Au<sub>2</sub>AgInSb (space group P3m1); rVV10; E<sub>form</sub> -0.03 eV atom⁻¹
MnGa<sub>2</sub>S<sub>2</sub>Se<sub>2</sub> (space group P1); PBEsol; average electron effective mass 0.75 mₑ
Ir<sub>5</sub>Al<sub>4</sub>Ge (space group P4/mmm), -1% uniaxial strain along [110]; HSE06; V/N 13.5 Å³/atom
Ra<sub>2</sub>YMoO<sub>6</sub> (space group Fm-3m), -0.75% biaxial strain in the (001) plane; PBEsol (remark: without LO-TO splitting); highest phonon wavenumber at q = 0 (without LO–TO splitting) 764 cm-1
Zn<sub>5</sub>AuCu<sub>2</sub> (space group I4/mmm); WC; computed band gap 0.00 eV
TiSnSe2Te2 (space group C2/m); PBEsol; near-Fermi-level density of states (DOS, window half-width ≈ 0.2 eV) 0.453 states/eV per atom; G<sub>VRH</sub> 13.89 GPa; Hill-averaged Young's modulus 36.72 GPa; VRH Poisson's ratio 0.322; longitudinal sound speed in the polycrystalline material 2.969 km/s; polycrystalline transverse sound velocity 1.522 km/s
Rb<sub>2</sub>CaMgAs<sub>2</sub> (space group P-4m2), on the lattice of Rb2CaMgSb2; PBEsol (remark: doubtful); ε(0) 17.6
EuOH (space group R-3m), -4.5% biaxial strain in the (0001) plane, other dimensions held; r2SCANh; highest spin magnetic moment among all atomic sites 5.985 Bohr magnetons; energy difference ΔE with respect to the unstrained lattice 55.08 meV/atom; average in-plane stress (σ<sub>xx</sub> + σ<sub>yy</sub>)/2 (tensile > 0) -16.20 GPa
CdRh<sub>2</sub>In (space group Fm-3m); RPA@PBEsol (remark: doubtful: it includes the strain energy of another functional's geometry); E<sub>form</sub> -0.36 eV atom⁻¹
Ag<sub>2</sub>Ga<sub>2</sub>S<sub>3</sub>Te (space group C2), +0.75% biaxial strain in the (010) plane; PBEsol; computed band gap 0.71 eV
Ga<sub>3</sub>Sb<sub>3</sub>Te<sub>4</sub>Se<sub>2</sub> (space group P-1); PET-OMAD-S (machine-learned potential); G<sub>VRH</sub> 21.52 GPa; Hill-averaged Young's modulus 55.92 GPa; VRH Poisson's ratio 0.299; longitudinal sound speed in the polycrystalline material 3.407 km/s; polycrystalline transverse sound velocity 1.824 km/s; Debye temperature from elastic constants 203.2 K
RbCrF<sub>6</sub> (space group R-3), -3.6% biaxial strain in the (0001) plane; r2SCAN+SOC; highest spin magnetic moment among all atomic sites 1.023 Bohr magnetons; largest single-atom μ<sub>orb</sub> (magnitude) 0.004 Bohr magnetons
Rh<sub>3</sub>AgGa<sub>2</sub> (space group P2/m); PBEsol+DMFT; maximum long-time d-shell magnetic moment in the paramagnetic phase 0.106 Bohr magnetons; largest instantaneous d-shell moment m<sub>inst</sub> 1.180 Bohr magnetons; quasi-particle mass in units of the bare band mass 1.173
InAl<sub>3</sub>N<sub>4</sub> (space group Amm2), -0.8% uniaxial strain along [100]; r²SCAN; energy difference ΔE with respect to the unstrained lattice 0.708 meV/atom; uniaxial stress (tension positive) -2.269 GPa
YScAg<sub>4</sub> (space group C2/m); LDA; near-Fermi-level density of states (DOS, window half-width ≈ 0.2 eV) 0.399 states/eV per atom
2H delafossite copper(I) gallium oxide; PET-OMAD-S (machine-learned potential); bulk modulus 162 GPa; vs experiment: CuGaO2 (delafossite, R-3m): bulk modulus 202 GPa (powder)